Calculated properties

Within PET-OMat-S (machine-learned potential), Ag3Cu3In2 [#25] is found to have a volume of 17 Å^3/atom.
As measured, GeO2 (P42/mnm) has a volume of 9.20 Å³/atom (diffraction). Within DFT-LDA, β-quartz germanium oxide is found to have a volume of 16 Å^3/atom.
MgZn3O4 [P3m1] was studied in SevenNet-0 (machine-learned potential), where its volume equals 12 Å^3/atom.
Ge3SiO8 [#10] was studied in PET-MAD-S 1.6+D3(BJ) (machine-learned potential), where its volume equals 9 Å^3/atom.
Within GGA-PBEsol, Ca2NbSnO6 [#25] is found to have a volume of 13 Å^3/atom.
Within GGA-PBE, CdMgZn2Te4 [#25] (uniaxial strain ∥ [010]: +4.5%) is found to have a volume of 33 Å^3/atom.
Au2MnSn [#225] was studied in SevenNet-0 (machine-learned potential), where its volume equals 19 Å^3/atom.
Within SevenNet-0 (machine-learned potential), LaYAl2O6 [#121] (-1.5% biaxial strain parallel to (001)) is found to have a volume of 11 Å^3/atom.
Cd2SnSe3 [#164] was studied in SevenNet-0 (machine-learned potential), where its volume equals 25 Å^3/atom.
As measured, CuSe (P63/mmc) has a volume of 19.31 Å³/atom (diffraction). Within revTPSS, copper monoselenide [#216] is found to have a volume of 20 Å^3/atom.
In the lab, MnCo2Si (Fm-3m) shows a volume of 11.09 Å³/atom (diffraction). Within SevenNet-l3i5 (machine-learned potential), Heusler MnCo2Si [#225] is found to have a volume of 11 Å^3/atom.
Ce4AuPdCu2 [#47] was studied in PET-OMat-S (machine-learned potential), where its volume equals 21 Å^3/atom.
HgSiN2 [P3m1] (+2.4% biaxial strain in the (11-20) plane) was studied in r²SCAN, where its volume equals 13 Å^3/atom.
TiSn3S8 [#166] (uniaxial strain ∥ [11-20]: +3%) was studied in GGA-PBEsol, where its volume equals 22 Å^3/atom.
Experiment gives NbSi2 (P6222) a volume of 14.60 Å³/atom (diffraction). C11b NbSi2 [I4/mmm] was studied in r²SCAN, where its volume equals 15 Å^3/atom.
iron(III) tantalate [#14] was studied in PET-OMat-S (machine-learned potential) (remark: not the ground state), where its volume equals 12 Å^3/atom.
CSi3 [P3m1] (+2.4% uniaxial strain along [0001]) was studied in GGA-PBE, where its volume equals 15 Å^3/atom.
In the lab, unstrained ZnS (F-43m) shows a volume of 19.09 Å³/atom (diffraction). zinc-blende ZnS [#216] (uniaxial strain ∥ [111]: +2%) was studied in MACE-MPA-0 (machine-learned potential), where its volume equals 20 Å^3/atom.
Within GGA-PBEsol, SnSiO4 [#14] (at a pressure of 7.5 GPa) is found to have a volume of 10 Å^3/atom.
ScSb3Se3Te3 [Cm] was studied in PBE+D3(BJ), where its volume equals 28 Å^3/atom.
Within PET-OMAD-S (machine-learned potential), GaAl2As2Sb [#156] is found to have a volume of 25 Å^3/atom.
Within r²SCAN, Al4P3As [#6] is found to have a volume of 21 Å^3/atom.
Within r²SCAN, BaSrIn2O5 [Cc] is found to have a volume of 16 Å^3/atom.
PdPt3Si4 [#38] (uniaxial strain ∥ [010]: +1%) was studied in GGA-PBEsol, where its volume equals 14 Å^3/atom.
Experimentally, CuSiO3 (R-3) has a volume of 15.50 Å³/atom (diffraction). CuSiO3 [Pmn21] was studied in r2SCAN+D4, where its volume equals 12 Å^3/atom.
Au2AlSn [#187] (uniaxial strain ∥ [0001]: -2.25%) was studied in PW91, where its volume equals 21 Å^3/atom.
Hf2Ti3NbN6 [Cm] was studied in GGA-PBEsol, where its volume equals 10 Å^3/atom.
BaCaNb2O6 [#123] was studied in GGA-PBEsol, where its volume equals 13 Å^3/atom.
In the lab, LiGaO2 (Pna21) shows a volume of 10.75 Å³/atom (diffraction). lithium gallium oxide [#33] was studied in GGA-PBE, where its volume equals 11 Å^3/atom.
Within r²SCAN, Ba2RuSnO6 [#123] (remark: doubtful) is found to have a volume of 14 Å^3/atom.
As measured, LiCl (Fm-3m) at ambient pressure has a volume of 17.00 Å³/atom (diffraction). rock-salt LiCl [Fm-3m] (at 3 GPa) was studied in r²SCAN, where its volume equals 15 Å^3/atom.
SrNb2C2 [#10] was studied in GGA-PBEsol, where its volume equals 17 Å^3/atom.